compound  space group  system  theory  remark  result  expt.
cubic mercuric fluoride  -  -  LDA  -  computed band gap Eg 0.64 eV  -
c-boron phosphide  -  ε_biax = -3% in the (111) plane  PBEsol+D3(BJ)  -  computed minimum vertical band gap 2.867 eV  BP (F-43m): smallest direct gap = 4.25 eV (film, photo- and electroreflectance)
Ta2Be  I4/mcm  -  PBEsol  -  density of electronic states g(E) within roughly 0.2 eV on either side of the Fermi level 0.683 states/eV per atom; Hill shear modulus 114.7 GPa; VRH-averaged elastic modulus E 288.0 GPa; single-crystal elastic constant C11 329.7 GPa; single-crystal elastic constant C12 127.3 GPa; single-crystal elastic constant C13 146.7 GPa  -
TiW₂  P-3m1  -  PBEsol  -  average volume per atom 15.6 Å3/atom  -
GaAl₂P₂As  I-4m2  -  PBEsol  -  lattice parameter a 3.909 Å; c 16.57 Å; mass density 3.418 g/cc; mean distance to the closest neighbouring atom 2.383 Å  -
GaAlSb2  P-4m2  -  PET-OMat-S (machine-learned potential)  -  bulk elastic modulus 48 GPa  -
dinickel boride  I4/mcm  -  PBE  -  average volume per atom 8.9 Å3/atom  volume = 8.82 Å³/atom (diffraction)
Ga3Pt  Pm-3n  on the lattice of Ti3Pt  PBEsol  -  density of electronic states g(E) within roughly 0.2 eV on either side of the Fermi level 0.390 states/eV per atom  -
alpha-tin  -  ε_biax = -1.5% in the (001) plane  GFN1-xTB (tight binding)  without LO-TO splitting  ω_max(Γ) 219 cm⁻¹  Sn (alpha (diamond cubic), Fd-3m): highest zone-centre phonon = 196.7 cm⁻¹ (film, 300 K, Raman mapping)
InAuPdSn  P3m1  -  r2SCAN  -  lowest zone-center optical phonon frequency (negative if imaginary) 77.75 cm⁻¹  -
NaSbN₂  R-3m  -  PBEsol  -  direction-averaged hole mass mh (harmonic mean) 1.733 m_0  -
InGaAlP₃  P3m1  -  RPBE  -  direction-averaged hole mass mh (harmonic mean) 0.264 m_0  -
rock-salt potassium fluoride  -  -  WC  -  computed band gap Eg 6.32 eV  band gap = 10.9 eV
TaNb₂N₃  P-6m2  -  PBEsol  -  average volume per atom 10.6 Å3/atom  -
2H-silicon carbide  -  -  PBE0@PBE  -  computed band gap Eg 3.82 eV  band gap = 3.3 eV (2H, indirect)
magnesium oxide  -  -  LDA  -  bulk elastic modulus 172 GPa  bulk modulus = 160 GPa (cubic)
rock-salt TiC  Fm-3m  -0.8% biaxial strain in the (110) plane  r2SCAN  -  average volume per atom 10.0 Å3/atom  unstrained TiC (Fm-3m): volume = 10.13 Å³/atom (diffraction)
ordered Rb₀.₇₅K₀.₂₅Br  Pm-3m  -  PBEsol  -  bulk elastic modulus 14 GPa  -
galena (lead sulfide)  Fm-3m  -  PBEsol  without LO-TO splitting  ω_max(Γ) 71 cm⁻¹  highest zone-centre phonon = 65 cm⁻¹ (at 300 K)
rutile magnesium fluoride  P4₂/mnm  -1% [001] uniaxial strain  PBE+D3(BJ)  -  electron effective mass m* 0.53 m_0  -
zinc-blende ZnS  F-43m  -  PBEsol  -  Poisson's ratio from the Hill-averaged bulk and shear moduli 0.311; polycrystalline longitudinal elastic wave velocity vl 5.462 km s⁻¹; transverse elastic wave velocity in the polycrystal 2.859 km s⁻¹; Debye temperature from elastic wave velocities 355.9 K  Poisson's ratio = 0.28 (Cleartran grade), longitudinal speed of sound = 5.38 km/s (sphalerite, isotropic polycrystal average), transverse speed of sound = 2.56 km/s (sphalerite, mean value for mineral), Debye temperature = 315 K (zincblende)
sodium chloride  -  ε_biax = -1.5% in the (001) plane  PBEsol  -  mass density 2.278 g/cc; mean distance to the closest neighbouring atom 2.752 Å; shortest bond length from Cl to its first coordination sphere 2.752 Å; d_max from Cl to its first coordination shell 2.812 Å; strain along the (001) plane normal 0.625 %  unstrained NaCl (rocksalt, Fm-3m): density = 2.163 g/cm³ (single crystal)
Ti₂CS  P6₃/mmc  -  LDA  -  density of electronic states g(E) within roughly 0.2 eV on either side of the Fermi level 0.241 states/eV per atom  -
Cu3Au-type Pd₃Pb  -  -  PBEsol  -  bulk elastic modulus 160 GPa  -